fluorite CdF2 (space group Fm-3m)
functional: PBE+D3(BJ)
volume: 13.5 Å³/atom
expt.: volume 13.03 Å³/atom (diffraction)